Simulation summary

DFT-r2SCAN predicts that Ba₂Au₃Si in Pmm2 has a lattice parameter a of 4.549 angstrom, a b of 4.592 angstrom and a cell parameter along the c axis of 8.004 angstrom.
DFT-PBEsol gives a (100)-oriented slab of AlB₂P₂As (~9 Å thick, indexed on the ordered crystal's axes) a lattice parameter a of 3.436 angstrom, a b of 15.20 angstrom, an average nearest-neighbour interatomic distance of 2.049 angstrom and a vertical height h between the lowest and highest atoms of 7.506 angstrom.
DFT-r2SCAN predicts that Mg₃Ag₄Al in I4/mmm has a lattice parameter a of 4.621 angstrom and a cell parameter along the c axis of 13.05 angstrom.
r2SCAN+rVV10 gives molybdenum replacing niobium in 2H-NbSe₂ (substitution level 1/8) a lattice parameter a of 3.448 angstrom, a cell parameter along the c axis of 12.95 angstrom, a ⟨d⟩ from the doped site to its 6 NNs of 2.557 angstrom and a relative change in mean atomic volume of -1.183 %.
DFT-r2SCAN gives Cl substituting for B (9-fold site) in Ta3B4 in Immm (1 in 20) a lattice parameter a of 3.168 angstrom, a b of 3.291 angstrom, a cell parameter along the c axis of 14.29 angstrom, a ⟨d⟩ from the doped site to its 2 NNs of 2.277 angstrom and a relative change in mean atomic volume of 3.313 %.
DFT-HSE06 predicts that selenium replacing oxygen in Sr₂Bi₂O₂S₃ in C2/m (substitution level 1/6) has a lattice parameter a of 13.22 angstrom, a b of 3.987 angstrom, a cell parameter along the c axis of 10.48 angstrom, an average nearest-neighbor distance at the doped site of 2.577 angstrom and a relative change in mean atomic volume of 7.976 %.
DFT-r2SCAN gives Mo substituting for Fe in Mn3Fe2Ge3 in P63/mcm (1 in 8) a lattice parameter a of 7.215 angstrom, a cell parameter along the c axis of 4.944 angstrom, a ⟨d⟩ from the doped site to its 8 NNs of 2.575 angstrom and a relative change in mean atomic volume of 1.748 %.
DFT-r2SCAN predicts that Ge substituting for C in Ti4InSiC2 in P-6m2 (1 in 8) has a lattice parameter a of 3.147 angstrom, a cell parameter along the c axis of 13.51 angstrom, a ⟨d⟩ from the doped site to its 6 NNs of 2.351 angstrom and a relative change in mean atomic volume of 3.907 %.
DFT-r2SCAN gives BaRhPt₂Ga₄ in R3̄m a lattice parameter a of 4.266 angstrom, a cell parameter along the c axis of 29.20 angstrom, a theoretical density of 9.842 g/cm³, an average nearest-neighbour interatomic distance of 2.695 angstrom and a shortest interatomic contact of 2.597 angstrom.
DFT-r2SCAN gives aluminum replacing zinc in Zn₂Cr₃O₈ in C2/m (substitution level 1/4) a lattice parameter a of 9.988 angstrom, a b of 5.811 angstrom, a cell parameter along the c axis of 4.966 angstrom, a ⟨d⟩ from the doped site to its 4 NNs of 1.811 angstrom and a relative change in mean atomic volume of -1.474 %.
r2SCAN+rVV10 predicts that Mo₄SSeTe₆ in P1 has a lattice parameter a of 3.462 angstrom, a b of 5.996 angstrom and a cell parameter along the c axis of 14.27 angstrom.
DFT-r2SCAN predicts that tin replacing germanium (3-fold site) in GeC in P6̄m2 (substitution level 1/16) has a lattice parameter a of 3.239 angstrom, a cell parameter along the c axis of 10.90 angstrom, a ⟨d⟩ from the doped site to its 3 NNs of 2.112 angstrom and a relative change in mean atomic volume of 2.093 %.
In the lab, NpAl3 (Pm-3m) shows a = 4.262 Å (X-ray diffraction). DFT-PBEsol gives NpAl₃ in Pm3̄m (remark: not the ground state) a lattice parameter a of 4.212 angstrom.
DFT-r2SCAN gives cadmium replacing manganese (site 1 of 2) in CoMn₂TiO₆ in R3 (substitution level 1/8) a lattice parameter a of 5.066 angstrom, a cell parameter along the c axis of 13.85 angstrom, a ⟨d⟩ from the doped site to its 6 NNs of 2.262 angstrom and a relative change in mean atomic volume of 1.657 %.
DFT-r2SCAN predicts that Si substituting for C (site 8 of 8) in Ta5Ti3C8 in R3m (12.5% Si) has a lattice parameter a of 3.110 angstrom, a cell parameter along the c axis of 65.81 angstrom, a ⟨d⟩ from the doped site to its 6 NNs of 2.799 angstrom and a relative change in mean atomic volume of 6.641 %.
DFT-r2SCAN gives antimony replacing titanium in a sheet of HfZrTi₂S₈ (substitution level 1/6) a lattice parameter a of 3.582 angstrom, a b of 12.41 angstrom, a vertical height h between the lowest and highest atoms of 3.049 angstrom, a ⟨d⟩ from the doped site to its 6 NNs of 2.572 angstrom and a per-atom area change ΔA/A_0 of 1.486 %.